Computed values

## Mo4NbV5 [P4/mmm]
r²SCAN results
elastic modulus c11: 359 GPa
elastic modulus c12: 155 GPa
elastic modulus c13: 155 GPa
elastic modulus c33: 338 GPa
elastic modulus c44: 25.4 GPa
elastic modulus c66: 23.1 GPa

## Zn2TiWO6 [R3]
r2SCAN+U results
ab-plane effective electron mass: 2.0 mₑ
electron mass parallel to the c-axis: 2.6 mₑ

## La3CmO4Cl4 [Pmm2]
r²SCAN results
effective mass of electrons: 0.93 mₑ

## HfFe3B2 [P6/mmm]
r²SCAN results
E_f: -0.32 eV/atom

## Ag2Br8CsMo [P-1]
r2SCAN+U+rVV10 results
m_h at 9° to [100]: 1.5 mₑ
m_h* (15° from b): 3.0 mₑ
hole effective mass m_h* at 11° from the (001) normal: 15 mₑ

## PdPtSr2 [P21/m]
r²SCAN results
Bader volume averaged over Sr sites: 20.1 Å^3
Bader volume averaged over Pd sites: 31.6 Å^3
Bader volume averaged over Pt sites: 34.9 Å^3

## EuO14P5 [P21/c]
r²SCAN results
saturation magnetisation μ_0M_s: 0.27 T

## MgNi3Si6 [R-3m]
r²SCAN results
Ni 3d PDOS at E_F (states/eV/Ni atom): 0.15
Si 3p PDOS at E_F (states/eV/Si atom): 0.20

## Li3CmI6 [C2]
r2SCAN+rVV10 results
cell volume per atom: 33.4 Å^3/atom

## NaHgCl3 [Pnma]
r2SCAN+rVV10 results
band gap pressure coefficient: -140 meV/GPa
calculated volumetric deformation potential of the energy gap: 2.45 eV
calculated dE_g^dir/d ln V: 1.51 eV
K: 17.5 GPa

## Ag5BiCl12 [P-1]
r2SCAN+rVV10 results
band center ε_3p − E_VBM of occupied Cl states: -2.62 eV

## 4H-Se2Sn
r2SCAN+rVV10 results
B/G ratio: 1.59
longitudinal sound velocity: 3.20 km/s
shear wave velocity: 1.87 km/s
mean sound speed: 2.07 km/s
Debye temperature: 208 K
lower limit of lattice thermal conductivity: 0.44 W m⁻¹ K⁻¹
experimental value: Se2Sn (1T, CdI2-type, P-3m1): Debye temperature 180 K (powder, calorimetric, low-temperature heat capacity)

## La6S5Se [C2/m]
r2SCAN+rVV10 results
interband ε_2 at 0.5 eV: 26
interband ε_2 at 0.75 eV: 9.7
interband ε_2 at 1 eV: 4.8
interband ε_2 at 1.25 eV: 2.7
interband ε_2 at 1.5 eV: 2.1
interband ε_2 at 2 eV: 1.6

## Ba2EuO6W [R-3]
r²SCAN results
magnetic moment: 0.70 Bohr magnetons per atom

## HfNb6Ta5 [Immm]
r²SCAN results
interband ε_2 at 3 eV: 17
interband ε_2 at 5 eV: 20

## Nb3Au2N [P4132]
r²SCAN results
bulk elastic modulus: 230 GPa

## At2BrZr [Cmcm]
r2SCAN+rVV10 results
n(Zr 4d) per atom summed over filled states: 2.8
E_F-referenced center of mass of the occupied Zr 4d partial DOS: -3.70 eV
n(At 6p) per atom summed over filled states: 5.2
E_F-referenced center of mass of the occupied At 6p partial DOS: -3.74 eV
n(Br 4p) per atom summed over filled states: 5.3
E_F-referenced center of mass of the occupied Br 4p partial DOS: -5.07 eV

## Ca4Pd3Au [P4/mmm]
r²SCAN results
reflectance (λ = 450 nm): 54 %
reflectance (λ = 550 nm): 66 %
reflectance (λ = 633 nm): 74 %
reflectance (λ = 650 nm): 75 %

## Nb3Ni2Pt3 [Immm]
r²SCAN results
Nb 4d PDOS at E_F (states/eV/Nb atom): 1.05
Ni 3d PDOS at E_F (states/eV/Ni atom): 0.90
Pt 5d PDOS at E_F (states/eV/Pt atom): 0.38

## Al2SnO(BO3)2 [R32]
r²SCAN results
E_f: -2.60 eV/atom

## Ge2MgNa4S6 [C2]
r²SCAN results
electron effective mass at 7° from [101]: 0.70 mₑ
effective electron mass in the b direction: 0.73 mₑ
electron effective mass at 2° from [10−1]: 7.0 mₑ

## C8H12Ag2N4O6S [C2/c]
HSE results
calculated direct band gap: 2.79 eV
bandgap calculated with spin–orbit coupling (SOC): 2.64 eV

## Br2In [Pnna]
r2SCAN+rVV10 results
cell volume per atom: 34.5 Å^3/atom

## NiPd3 [Pm-3m]
r2SCAN with spin–orbit coupling results
spin part of the magnetisation: 0.41 T

## AlVW4 [C2/m]
r²SCAN results
cell volume per atom: 15.3 Å^3/atom

## Ga2HfPd3 [P-3m1]
r²SCAN results
lightness in the CIE L*a*b* color space: 73
CIELAB a*: 1
b* value: 6
chroma in the CIE L*a*b* colour space: 6

## CoNiSn6 [C2/m]
r²SCAN results
n(Co 3d) per atom summed over filled states: 8.1
E_F-referenced center of mass of the occupied Co 3d partial DOS: -1.55 eV
n(Ni 3d) per atom summed over filled states: 8.9
E_F-referenced center of mass of the occupied Ni 3d partial DOS: -2.20 eV
n(Sn 5s) per atom summed over filled states: 1.5
E_F-referenced center of mass of the occupied Sn 5s partial DOS: -7.50 eV

## AgHfNZr2 [P4/mmm]
r²SCAN results
G-modulus: 88.8 GPa
E-modulus: 225 GPa
Poisson's ratio σ: 0.26
density ρ: 9.12 g/cc
K: 159 GPa
universal anisotropy: 0.18

## rhombohedral K2O3Sn2
HSE results
calculated direct band gap: 1.73 eV
bandgap calculated with spin–orbit coupling (SOC): 1.63 eV
calculated smallest same-k valence-to-conduction gap with SOC: 1.63 eV

## S2V [P-6m2]
r2SCAN+rVV10 results
Bader volume averaged over V sites: 8.8 Å^3
Bader volume averaged over S sites: 24.4 Å^3

## AgPuRbTe3 [Cmcm]
r2SCAN+rVV10 results
E_f: -1.01 eV/atom

## AgHf2 [I4/mmm]
r²SCAN results
Bader volume averaged over Hf sites: 18.4 Å^3
Bader volume averaged over Ag sites: 23.2 Å^3